formula; symmetry; system; theory; remark; result; expt.
ZrBeB; P6̄m2; (112̄0) facet, 6.8 Å film; LDA; -; theoretical E_gap 0.00 eV; -
rock-salt CaSe; Fm-3m; (110) surface, 6.3 Å film; revTPSS; -; surface energy σ 0.91 J/m^2; -
Si5C4Ge; Cm; N substituting for C (site 4 of 4), 25% N; PBEsol; -; DOS within ~0.4 eV of EF 0.186 states/eV per atom; -
Zn₂MgO₃; P3̄m1; Al-for-Mg substitution, under +3% of biaxial strain in the (0001) plane ({111} on the underlying cubic axes), 1 in 4; PBEsol; -; "theoretical max. energy gap near EF 1.299 eV; theoretical HOMO-LUMO gap 0.000 eV"; Zn2MgO3 (alloy, P63mc): band gap 3.99 eV (film, optical transmission)
ilmenite NbLiO₃; -; (0001) facet, 9.5 Å film; HSE06@PBE; -; CBM depth below vacuum 1.95 eV; NbLiO3 (R3c): electron affinity 1.5 eV
sodalite-type MgO; -; (001) facet, 9.4 Å film; HSEsol; -; theoretical Eg (direct) 1.810 eV; bulk MgO (rock salt, Fm-3m): band gap 7.7 eV
LaFeSi; P4/nmm; neutral Fe interstitial, 24-atom cell, from the pure elements; LAK; doubtful: it includes the strain energy of another functional's geometry; ΔEf 3.25 eV; -
GaSc₅N₆; P2/m; -; PBE; -; cell volume per atom 11.3 A^3/atom; -
Zr₃Te₂S; R32; -; LDA; -; E_form -1.20 eV/atom; -
Mo₂S₂SeTe; P3m1; neutral S monovacancy (site 1 of 2), 24-atom cell; rev-vdW-DF2; -; "avg. 1NN radial relaxation around the defect (+ outward, − inward) -0.015 Å; max. displacement of host atoms 0.072 Å"; -
InAl₃PAs₃; Pm; neutral interstitial P, 32-atom cell; PBE; -; maximum local spin moment 0.231 μ_B; -
MgCdSTe; P3m1; Cu substituting for Mg, under +1% of biaxial strain in the (0001) plane (on the ordered crystal's own axes), 1 in 9; HSE03; doubtful; total spin moment ms of the cell 1 μ_B; -
Co₅Ru; P2/m; -; PBE; -; cell volume per atom 11.5 A^3/atom; -
AlFe; -; film with its surfaces parallel to the (110) planes, about 8 Å thick, with Ti for the outermost Al; RPBE; -; "DOS within ~0.2 eV of EF 1.083 states/eV per atom; spin polarization near EF -34.34 %; maximum local spin moment 1.502 μ_B"; -
Co; -; film with its surfaces parallel to the (110) planes, about 9 Å thick, with Ni for the outermost Co; PBEsol; -; WF 4.65 eV; -
ZrHfN₂; P6̄m2; -; MACE-MPA-0 (machine-learned potential); -; "C44 126.8 GPa; VRH Poisson's ratio 0.248"; -
Au₂Th; P6/mmm; neutral He interstitial, 36-atom cell, Th-rich; r2SCAN; -; ΔEf 2.07 eV; -
CoFe; -; (001) film, about 8 Å thick ({110} on the underlying cubic axes), with Ru for the outermost Fe; PBEsol; -; net magnetic moment μ 0.93 μB/atom; -
BiSbSeTe₂; Cm; (010) facet, 6.4 Å film; LAK; -; theoretical E_gap 0.30 eV; -
Al₄W; P1; Cd-for-Al substitution (site 7 of 7), 1 in 24; vdW-DF-cx; doubtful: it includes the strain energy of another functional's geometry; substitutional energy 1.03 eV; -
SnF₂; P4₁2₁2; (001) facet, 10.6 Å film; PBE; -; theoretical E_gap 3.26 eV; -
corundum-type In₂O₃; R3̄c; -; SevenNet-l3i5+D3(BJ) (machine-learned potential); -; cell volume per atom 13.0 A^3/atom; volume 12.61 Å³/atom (diffraction)
baddeleyite-type HfO₂; -; (001) facet, 10.6 Å film; LDA; -; theoretical E_gap 3.98 eV; bulk HfO2 (monoclinic, P21/c): band gap 5.8 eV
WNbTaSe₄S₂; Cm; -; SevenNet-l3i5 (machine-learned potential); doubtful: it includes the strain energy of another functional's geometry; E_form -0.79 eV/atom; -